DFT results

- intermetallic Ag₆InAu (Pmm2, No. 25): HSE06 computed energy band gap 0.00 eV
- iron nitride FeN₄ (P1̄, No. 2), (110) surface plane, film 7.1 angstroms in thickness: r²SCAN computed energy band gap 0.00 eV
- strontium nickel silicide SrNiSi₂ (R3m, No. 160), (112̄0) surface plane, film 5.8 angstroms in thickness: HSE03 computed energy band gap 0.00 eV
- TaPd5Al4 (P4/mmm), (101) surface, 11.6 Å film: HSE12s computed energy band gap 0.00 eV
- MgLa₂SiO₆(100) slab (I4/m, No. 87), film 8.0 angstroms in thickness: r²SCAN computed energy band gap 4.17 eV
- Ag₃PTe₄ (Pmn2₁, No. 31): HSE06 computed energy band gap 0.77 eV
- Ta6Nb (R-3), (10-10) surface, 10.6 Å film: HSE06 computed energy band gap 0.00 eV
- copper zirconium sulfide Cu₂ZrS₃ (C2/m, No. 12), (001) surface plane, film 12.8 angstroms in thickness: r2SCAN+rVV10 computed energy band gap 0.59 eV
- CaAg2S2 (P-3m1), (11-20) surface, 10.3 Å film: HSE06 computed energy band gap 1.94 eV
- potassium cadmium tin sulfide K₂CdSnS₄ (I4̄, No. 82), (100) surface plane, film 18.1 angstroms in thickness: HISS computed energy band gap 3.36 eV [experiment: bulk K2CdSnS4 (monoclinic): band gap 2.2 eV]
- TiSn₂S₂Se₄ (C2/m, No. 12): HSE06+D3 computed energy band gap 0.62 eV
- intermetallic YRuRhSn(110) slab (F4̄3m, No. 216), film 4.6 angstroms in thickness: PBEsol computed energy band gap 0.00 eV
- K2Ba2Hg2BiSb (P-4m2): HSE06 computed energy band gap 1.15 eV
- intermetallic Ni₂CuAl₄(010) slab (Amm2, No. 38), film 5.5 angstroms in thickness: r²SCAN computed energy band gap 0.00 eV
- MgCd₃HgSeTe₄ (Cm, No. 8): HSE06 computed energy band gap 1.29 eV
- intermetallic VZn₃Pt₅ (Imm2, No. 44): HISS (remark: doubtful: it relaxed to a cell whose proportions differ from the given one's by over 8%) computed energy band gap 0.00 eV
- intermetallic CaLaPdAu(110) slab (F4̄3m, No. 216), film 12.7 angstroms in thickness: r²SCAN computed energy band gap 0.00 eV
- SrCa3Ag4 (P4/mmm): SOGGA computed energy band gap 0.00 eV
- Ca2Au2Zn (P4/mbm), (100) surface, 11.0 Å film: HSE06 computed energy band gap 0.00 eV
- barium strontium platinum oxide BaSrPtO₃ (C2/m, No. 12), (100) surface plane, film 6.5 angstroms in thickness: AM05 computed energy band gap 0.30 eV
- AgGaO2 (Pna21): EV93 computed energy band gap 0.74 eV [experiment: band gap 2.2 eV (powder)]
- Ti₆V₂FePt₃N₃ (C2/m, No. 12): r²SCAN computed energy band gap 0.00 eV
- scandium cobalt sulfide Sc₇Co₂S₂ (Imm2, No. 44), (010) surface plane, film 20.3 angstroms in thickness: HSE06 computed energy band gap 0.00 eV
- intermetallic Ti₄Ga₅Sn(110) slab (P4/m, No. 83), film 4.5 angstroms in thickness: HSE06 computed energy band gap 0.00 eV
- Ti2Ni (Cmcm): PBEsol computed energy band gap 0.00 eV
- NbAsO₅(100) slab (P4/n, No. 85), film 16.5 angstroms in thickness: HSE12+SOC computed energy band gap 4.58 eV
- Cr12Ir3Rh (Fm-3): PBEsol+DMFT computed energy band gap 0.00 eV
- nickel zinc silicide Ni₈ZnSi₂ (Immm, No. 71), (001) surface plane, film 15.8 angstroms in thickness: r2SCAN+rVV10 computed energy band gap 0.00 eV
- Pd13Sn2 (P-1), (010) surface, 11.9 Å film: HSEsol computed energy band gap 0.00 eV
- Sb₂S₂Te (R3m, No. 160), freestanding sheet, 3-layer slab: r²SCAN computed energy band gap 0.00 eV
- ullmannite-type IrBiTe(001) slab, film 6.5 angstroms in thickness: HSE12 computed energy band gap 0.94 eV
- Cd₆SSe₅(100) slab (Cmmm, No. 65), film 8.4 angstroms in thickness: PBEsol computed energy band gap 0.00 eV